Computed values

NdLa (space group R-3m, no. 166), +0.75% biaxial strain in the (0001) plane by PBEsol => magnetization M 2.05 μB/atom
D03 Fe3Ga by PBE => magnetization M 1.53 μB/atom
Eu3WC7 (space group Cmcm, no. 63) by PBE+U => magnetization M 1.97 μB/atom
Sr5FeCr4O14 (space group P-3m1, no. 164) by r2SCAN => magnetization M 0.08 μB/atom
LuVHg (space group Fmm2), -3% biaxial strain in the (010) plane by PBE => magnetization M 0.00 μB/atom
Li2NiZrO4 (space group C2/m, no. 12), -0.8% uniaxial strain along [010] by PW91 => magnetization M 0.25 μB/atom
fct iron platinum by optB88-vdW => magnetization M 1.65 μB/atom; vs lab value: net moment = 1.7 μB/atom
Y3MnB7 (space group Cmcm, no. 63) by WC => magnetization M 0.02 μB/atom
Fe6PtGe (space group P4/mmm, no. 123), -2.4% uniaxial strain along [001] by PBE => magnetization M 1.81 μB/atom
Sr3Ni2O5 (space group Immm), +2.4% biaxial strain in the (100) plane by PBE+U => magnetization M 0.14 μB/atom
CaMnS2 (space group I41/amd, no. 141) by PBE => magnetization M 0.00 μB/atom
hcp Co (space group P63/mmc) by LDA => magnetization M 1.57 μB/atom; vs lab value: saturation moment per atom = 1.7 μB (0 K)